tetragonal Bi2 La1 Si1 [P4/mmm, tetragonal]
functional: PBEsol
mean atomic volume: 26.6 A^3/atom

TiCoRhSi [Cmmm], +1% biaxial strain in the (001) plane
functional: PET-OMat-S (machine-learned potential)
mean atomic volume: 13.0 A^3/atom

NiCuAl [Imma], at 4.5 GPa
functional: EAM (force field)
mean atomic volume: 13.2 A^3/atom

alpha-CdP$_2$, at 3 gigapascals
functional: MACE-MPA-0 (machine-learned potential)
mean atomic volume: 22.6 A^3/atom
lab value: CdP2 (Pna21) at ambient pressure: volume = 23.07 Å³/atom (diffraction)

cubic Ti-Ir-Cu compound Ti$_6$IrCu [Pm-3, cubic]
functional: r2SCAN
mean atomic volume: 15.6 A^3/atom

rhombohedral As2 S2 Se1 [R3m, rhombohedral]
functional: SevenNet-0+D3(BJ) (machine-learned potential)
mean atomic volume: 21.2 A^3/atom

tetragonal barium chromium sulfide BaCrS$_2$ [P4/nmm, tetragonal], +3% equibiaxial strain in (001)
functional: TM
mean atomic volume: 24.7 A^3/atom

B-Ta$_2$O$_5$ [C2/c, monoclinic]
functional: r2SCAN
mean atomic volume: 12.0 A^3/atom
lab value: Ta2O5 (Pmmm): volume = 12.73 Å³/atom (diffraction)

cubic Al-Pd compound AlPd$_3$ [Pm-3m, cubic]
functional: TM
mean atomic volume: 14.4 A^3/atom

tetragonal Mg-Ru-Cu compound Mg$_2$RuCu [P4/mmm, tetragonal], +3% equibiaxial strain in (110)
functional: r2SCAN
mean atomic volume: 15.4 A^3/atom

tetragonal O [P4$_2$/mnm, tetragonal], at 1.5 gigapascals
functional: HSE06+D3
remark: doubtful: two programs disagree under rVV10
mean atomic volume: 15.7 A^3/atom

SrV2Al9 [P6/mmm]
functional: BEEF-vdW
mean atomic volume: 17.4 A^3/atom

rhombohedral Mg1 Pb1 S1 Se1 [R3m, rhombohedral]
functional: LDA
mean atomic volume: 22.4 A^3/atom

Ba3Ge2Si2 [Immm], at 1.5 GPa
functional: r2SCAN
mean atomic volume: 28.4 A^3/atom

hexagonal magnesium vanadium nitride MgVN$_2$ [P6$_3$/mmc, hexagonal]
functional: r2SCAN
mean atomic volume: 9.1 A^3/atom

triclinic Au1 Br2 I3 K2 [P-1, triclinic]
functional: PBEsol
mean atomic volume: 37.2 A^3/atom